Simulation summary

zirconium disulfide in P2_1/c, ε_[001] = -0.75%, uniaxial | HSE06@PBE | theoretical direct band gap: 1.974 eV
ordered W0.25Mo0.75O3 in Pm, +3% equibiaxial strain in (001) | HSE06@PBE | theoretical direct band gap: 4.280 eV
CaHgOS in P6_3mc, +1.6% equibiaxial strain in (0001) | LDA | theoretical direct band gap: 0.699 eV
Mg6S5Se in P3m1 | PBEsol | theoretical direct band gap: 2.650 eV
ordered W0.5Mo0.5Te2 in P-6m2, -1% equibiaxial strain in (0001) | rev-vdW-DF2 | theoretical direct band gap: 1.006 eV
sodium bismuth titanate in P4mm | r2SCAN0 | theoretical direct band gap: 5.229 eV; vs experimental value: NaBiTi2O6 (alloy, R3c): band gap 3.26 eV (diffuse reflectance)
N2O3S3Tl2 in Pm, at the lattice parameters of Cs2N2O3S3 | PBEsol | theoretical direct band gap: 0.960 eV
sphalerite-type cadmium selenide | RPBE+SOC | theoretical direct band gap: 0.536 eV; vs experimental value: band gap 1.7 eV (zincblende, 300 K)
InGaSeTe in R3m | PBE+D3(BJ) | theoretical direct band gap: 0.295 eV
As2Ga4NP in I-4 | PBEsol | theoretical direct band gap: 0.421 eV
AgLi2Sb in Cmcm | PBE | theoretical direct band gap: 0.205 eV
ordered SnS0.25Se0.375Te0.375 in Pmm2, biaxially strained by +2% in the (010) plane, cell otherwise fixed | HSE06 | theoretical direct band gap: 0.466 eV